PBE0@PBE gives a sheet of InSe (-0.8% uniaxial strain along a shortest lattice vector) an ionization potential of 6.76 eV. PBEsol gives monoclinic Cu2ZnSiSSe3 (space group #9) an average electron effective mass of 0.11 m₀. HSE06 predicts that tetragonal FeSi2 (space group #139) has a max. atomic spin moment m_s of 2.231 μB. LDA predicts that CdSn2S3 (space group Cmmm) has a computed band gap of 0.00 eV. PET-OMAD-S (machine-learned potential) gives trigonal Nb2MoO6 (space group #163) a volume of 11.2 A^3/atom. optB88-vdW predicts that cubic ordered KCd0.5Zn0.5F3 (space group #225) (using the Rb2CdZnF6 cell parameters) (remark: doubtful: the differences between the cells may be largely numerical noise or rounding) has an isotropic shear modulus μ (Hill approximation) of 30.23 GPa, a polycrystalline Young's modulus (Hill) of 78.52 GPa, a second-order elastic constant C11 of 119.9 GPa, a second-order elastic constant C12 of 37.66 GPa and a second-order elastic constant C44 of 24.57 GPa. EAM (force field) predicts that tetragonal Ti4FeAu3 (space group #123) ((110) biaxial strain, ε = -0.75%) has a volume of 16.9 A^3/atom. PET-OMat-S+D3(BJ) (machine-learned potential) gives rhombohedral BiScCl6 (space group #148) a frequency of the lowest Γ-point optical mode (negative values denote imaginary frequencies) of 62.12 cm^-1. N12 gives tetragonal MgCu2GeSe4 (space group #121) (remark: without LO-TO splitting) a highest Γ-point phonon frequency of 285 cm^-1. r2SCAN predicts that BaCuZn2 (space group Cmcm) (+2% biaxial strain in the (100) plane) (remark: doubtful: the average over energy may be far from the value at the Fermi level itself, and can even change the other way) has an average DOS within approximately ±0.2 eV of the Fermi level of 0.433 states/eV per atom. When unstrained SiC (3C (zinc blende), F-43m) is measured, the highest zone-centre phonon is 797.5 cm⁻¹ (292 K, FTIR reflectance). r2SCAN gives 21H-SiC ((0001) biaxial strain, ε = +1.5%) (remark: without LO-TO splitting) a highest Γ-point phonon frequency of 959 cm^-1. HSE06 predicts that orthorhombic RuRhNiCo (space group #35) (remark: doubtful: the cell isn't fully relaxed) has a ΔE_f of 0.05 eV per atom.